Compound  Symmetry  System  Functional  Remark  Result  experimental value
Be7MgS5Se3  No. 156  -  GAM  -  mean electron effective mass 0.52 m_e  -
F6GeLi2  No. 162  -  DFT-PBEsol  -  volume 9.8 Å³/atom  F6GeLi2 (P321): volume 10.48 Å³/atom (diffraction)
HfPtS8Sn2  No. 12  -  DFT (LDA)  -  theoretical band gap 0.54 eV  -
CrCuTe4  No. 10  (100) biaxial strain, ε = -3%  DFT-r2SCAN  -  density of states within about 0.2 eV of the Fermi level 0.328 states/eV per atom; spin polarisation near the Fermi level -30.42 %; largest spin moment on one atom 3.071 μB; energy relative to the unstrained cell 14.22 meV/atom; mean in-plane stress, positive in tension -2.765 GPa  -
Rb2VCl3F  Immm  +2.4% uniaxial strain along [001], other dimensions held  DFT-HSE06  not the ground state  largest spin moment on one atom 2.439 μB; energy relative to the unstrained cell 1.750 meV/atom; uniaxial stress, positive in tension 0.831 GPa  -
InSn  No. 194  -  DFT-HSE06  -  formation energy 0.14 eV/atom  -
Al6CoIr2Ti3  No. 65  at a pressure of 5 GPa  DFT-PBEsol  without LO-TO splitting  highest zone-center phonon frequency 393 cm-1  -
HfPt4Si2Y  No. 187  -  DFT-r2SCAN  -  resistivity from phonons at 300 K (in the basal plane) 8.692 μΩ cm; resistivity from phonons at 300 K (along c) 112.1 μΩ cm; electron-phonon coupling constant λ 0.171; electrons' mean free path at 300 K 22.18 nm  -
Br3ClI8  No. 1  -  r2SCAN+D3(BJ)  doubtful  mean electron effective mass 1.87 m_e  -
w-InN  -  (10-10) biaxial strain, ε = -4.5%  DFT-PBEsol  -  energy relative to the unstrained cell 43.16 meV/atom; mean in-plane stress, positive in tension -9.848 GPa  -
Au4GaHg3Mg4  No. 215  -  MACE-MPA-0 (machine-learned potential)  -  volume 22.8 Å³/atom  -
Bi2CuGa3Te2  No. 115  -  PET-MAD-S 1.6 (machine-learned potential)  -  shear modulus (Hill average) 25.28 GPa; Young's modulus (Hill average) 64.13 GPa; elastic constant C11 83.79 GPa; elastic constant C12 18.63 GPa; elastic constant C13 36.03 GPa; elastic constant C33 66.44 GPa  -
TiPdGe  P-62m  +1.2% biaxial strain in the (0001) plane  DFT-PBEsol  -  density of states within about 0.2 eV of the Fermi level 0.491 states/eV per atom; energy relative to the unstrained cell 1.989 meV/atom; mean in-plane stress, positive in tension 1.953 GPa  -
MgGeF4  Amm2  -  HISS  -  theoretical smallest direct gap 6.599 eV  -
AlGaNi2  No. 123  -  DFT-r2SCAN  -  density 7.518 g/cm³; mean distance to the nearest neighbour 2.485 Å; lattice constant a 2.891 Å; mean distance from the Ni site to its 8 nearest neighbours 2.486 Å  -
AlAsPSb  No. 115  -  DFT-r2SCAN  -  formation energy 0.01 eV/atom  -
SbY2  No. 129  -  optB88-vdW  -  density of states within about 0.2 eV of the Fermi level 0.802 states/eV per atom  -
CdBiSbF8  Cm  -  PET-MAD-S 1.6+D3(BJ) (machine-learned potential)  -  lowest optical phonon at the zone centre (negative if imaginary) 58.27 cm⁻¹  -
Cu3O4Zn  No. 25  -  r2SCAN+rVV10  -  lowest optical phonon at the zone centre (negative if imaginary) 83.22 cm⁻¹  -
monoclinic MoO4Zn  -  uniaxial [001] strain of +1.5%  MACE-MPA-0 (machine-learned potential)  -  energy relative to the unstrained cell 1.159 meV/atom; uniaxial stress, positive in tension 2.172 GPa  -
Ba2LuO6V  No. 225  -  DFT-PBEsol  doubtful: two programs disagree under PBEsol  lowest optical phonon at the zone centre (negative if imaginary) 87.12 cm⁻¹  -
AsMg2P3Si2  No. 5  -  PET-OMAD-S (machine-learned potential)  -  shear modulus (Hill average) 27.66 GPa; Young's modulus (Hill average) 73.26 GPa; Poisson's ratio (Hill average) 0.324; longitudinal speed of sound in a polycrystal 6.329 km/s; transverse speed of sound in a polycrystal 3.228 km/s; elastic Debye temperature 388.4 K  -
PbSnSSe  R-3m  -3% biaxial strain in the (0001) plane  DFT-HSE06  -  volume 26.1 Å³/atom  -
Li2YAlSeS3  Pm  on the lattice of Li2YScSeS3  evGW0@r2SCAN  -  theoretical smallest direct gap 3.121 eV  -
Li2Rb2SeTe  No. 74  -  DFT-PBEsol  -  shear modulus (Hill average) 12.30 GPa; Young's modulus (Hill average) 30.71 GPa; highest zone-centre vibration of the computed cell 340.3 cm⁻¹; energy of mixing from RbLiTe and RbLiSe in the P4/nmm structure 10.81 meV/atom; Poisson's ratio (Hill average) 0.248; longitudinal speed of sound in a polycrystal 3.118 km/s  -
Al2BaIrRh  No. 119  -  DFT-PBEsol  without LO-TO splitting  highest zone-center phonon frequency 352 cm-1  -
FeNbTi2V2  No. 12  (100) biaxial strain, ε = -3%  PET-OMat-S (machine-learned potential)  -  energy relative to the unstrained cell 19.85 meV/atom; mean in-plane stress, positive in tension -7.222 GPa  -
AlGaIn3P5  No. 160  -  PET-OMAD-S (machine-learned potential)  -  bulk modulus 70 GPa  -
AlHf2Si2  No. 71  (010) biaxial strain, ε = -1.6%  DFT-HSE06  -  density of states within about 0.2 eV of the Fermi level 0.331 states/eV per atom; energy relative to the unstrained cell 7.321 meV/atom; mean in-plane stress, positive in tension -4.574 GPa  -
C3Ge5  No. 8  -  PET-OMat-S (machine-learned potential)  -  formation energy 0.60 eV/atom  -
PdY  No. 63  at the lattice parameters of YNi  MS-B86bl  -  theoretical band gap 0.00 eV  -
CaGaIr2Y  No. 44  -  DFT-PBEsol  -  elastic Debye temperature 265.8 K  -